At the PBE+D4 level, cubic Li2CuAs [Fm-3m, No. 225] shows a volume per atom of 13.1 Å3/atom.
According to LDA, VSnS4 [P3m1] (spins alternating (0001) planes) (remark: doubtful: it includes the strain energy of another functional's geometry) has an energy relative to the solution obtained from ferromagnetic initial spins of 0.21 meV per V atom.
According to PBE+D3(BJ), monoclinic NbWS3Te [Pm, No. 6] (+1% biaxial strain in the (001) plane, other dimensions held) (remark: doubtful) has an electronic density of states near the Fermi level (within about 0.4 eV) of 0.479 states/eV per atom.
According to PBE, ZrTi2Mo3N6 [P3m1] has a mass per unit volume of 7.541 g/cm³, an average nearest-neighbor distance of 2.149 Å, a lattice constant a of 3.038 Å, a length of lattice vector c of 15.40 Å and an average distance from the Zr site to its 6 nearest neighbors of 2.255 Å.
According to PBE, trigonal diniobium carbide [P-3m1, No. 164] (-1% biaxial strain in the (0001) plane) has a volume per atom of 14.1 Å3/atom.
According to PBEsol, a two-dimensional (2D) nanosheet of ScGe2SbS5 (+1.5% biaxial strain in its plane) has a calculated direct band gap of 0.808 eV.
According to PET-OMat-S (machine-learned potential), monoclinic Ti2V2Si3Ge [Pm, No. 6] has a lowest zone-center optical phonon frequency (negative if imaginary) of 140.0 1/cm.
According to EAM (force field), trigonal Fe3Co10Pt [P3m1, No. 156] (-1% biaxial strain in the (0001) plane) has a volume per atom of 11.3 Å3/atom.
According to WC, trigonal RhNi2Al3 [P-3m1, No. 164] has an electronic density of states near the Fermi level (within about 0.2 eV) of 0.564 states/eV per atom.
Experiment gives Ta5N6 (P63/mcm) a volume of 10.92 Å³/atom (diffraction). At the PBEsol level, Ta5N6 [P63/mcm] shows a volume per atom of 10.9 Å3/atom.
According to PBE+D3(BJ), trigonal TaWSSe3 [P3m1, No. 156] (+0.75% biaxial strain in the (0001) plane) has an εzz (z normal to the (0001) plane) of -0.200 %.
In experiments on unstrained K2SnCl6 (cubic, Fm-3m), the density is 2.71 g/cm³. According to PBE, antifluorite potassium hexachlorostannate (+2.25% biaxial strain in the (001) plane) has a mass per unit volume of 2.484 g/cm³, an average nearest-neighbor distance of 2.724 Å, a smallest first-neighbour distance of chlorine of 2.457 Å, a maximum first-shell bond length around chlorine of 2.476 Å and an εzz (z normal to the (001) plane) of -2.327 %.
At the WC level, hexagonal indium bismuthide [P6_3/mmc, No. 194] shows an electronic density of states near the Fermi level (within about 0.2 eV) of 0.593 states/eV per atom and a ΔE relative to P4/nmm of 76.75 meV/atom.
According to PBE+D4, CuLi2Sb [Fm-3m] (on the lattice of NaLi2Sb) has a lowest zone-center optical phonon frequency (negative if imaginary) of -54.75 1/cm.
According to revTPSS, rhombohedral RuRh [R-3m, No. 166] (-1.5% biaxial strain in the (11-20) plane) (remark: doubtful) has an E_strain of 14.33 meV/atom.
According to PET-OMat-S (machine-learned potential), CdAg [Pm-3m] has a K0 of 71 GPa.
As measured, unstrained AlN (P63mc) has a volume of 10.43 Å³/atom (diffraction). According to PBE, cubic aluminum nitride [F-43m, No. 216] (-0.75% uniaxial strain along [111]) has a volume per atom of 10.6 Å3/atom.
At the PBE+D3 level, trigonal Al3B5N8 [P3m1, No. 156] shows an electronic density of states near the Fermi level (within about 0.4 eV) of 0.174 states/eV per atom.
In experiments on Sn (diamond cubic (alpha-Sn), Fd-3m), the highest zone-centre phonon is 198 cm⁻¹ (film, 300 K, Raman spectroscopy). At the rev-vdW-DF2 level, gray tin (tin) (remark: without LO-TO splitting) shows a highest-frequency Γ mode without LO–TO splitting of 171 1/cm.
According to LDA, rhombohedral ScInN2 [R-3m, No. 166] (-0.75% uniaxial strain along [0001]) has an E_strain of 0.670 meV/atom and a longitudinal stress in uniaxial tension (+) or compression (−) of -2.460 GPa.
At the PBE level, O3-sodium titanium disulfide shows an average Fermi velocity of 2.538 10⁵ m/s, a largest local spin magnetic moment μ_spin of 0.614 μ_B, a direction-averaged Drude plasma frequency of 2.243 eV, an ωp (basal plane) of 2.677 eV, an ωp ∥ c of 0.871 eV and an orientationally averaged ρλ figure of merit of 28.75 10⁻¹⁶ Ω m².
At the HSE06@PBE level, rhombohedral LaLuAl2O6 [R32, No. 155] (+2% uniaxial strain along [0001], other dimensions held) shows a calculated bandgap of 7.16 eV.
In experiments on K (Im-3m), the shear modulus is 1.3 GPa (bcc), the Young's modulus is 3.6 GPa (bcc), the C11 is 4.16 GPa (6 K) and the C12 is 3.14 GPa (A2, single crystal, 298 K, adiabatic). According to r2SCAN, body-centered cubic potassium has an electronic density of states near the Fermi level (within about 0.2 eV) of 0.691 states/eV per atom, an average Fermi velocity of 9.133 10⁵ m/s, a VRH shear modulus G of 1.34 GPa, a VRH Young's modulus of 3.56 GPa, a stiffness matrix element C11 of 4.18 GPa and a stiffness matrix element C12 of 3.29 GPa.
According to r2SCAN, GaAlNAs [Pmm2] (+1.5% uniaxial strain along [100], other dimensions held) has a calculated bandgap of 0.00 eV.
At the LDA level, orthorhombic HfZr2TiO8 [Pmm2, No. 25] shows a calculated bandgap of 2.73 eV.
At the PET-MAD-S 1.6 (machine-learned potential) level, tetragonal CaCdBiF [P4/nmm, No. 129] shows a volume per atom of 22.7 Å3/atom.
According to PBEsol, orthorhombic TiSi2O6 [C222, No. 21] has a volume per atom of 15.7 Å3/atom.
At the HSE06 level, monoclinic ZrHfO4 [C2/m, No. 12] shows a calculated bandgap of 5.80 eV.
At the PBE0@PBE level, monoclinic InGa2N3 [Cm, No. 8] (+1% biaxial strain in the (100) plane) shows a calculated bandgap of 2.06 eV.
According to SevenNet-l3i5 (machine-learned potential), rhombohedral In4AlP5 [R3m, No. 160] (remark: without LO-TO splitting) has a highest-frequency Γ mode without LO–TO splitting of 410 1/cm.
According to r2SCAN+D3(BJ), TaW2MoS8 [Pmm2] has a volume per atom of 18.3 Å3/atom.
At the PBEsol level, trigonal Na3LiS4 [P-3m1, No. 164] (-2.4% biaxial strain in the (0001) plane) shows a volume per atom of 19.4 Å3/atom.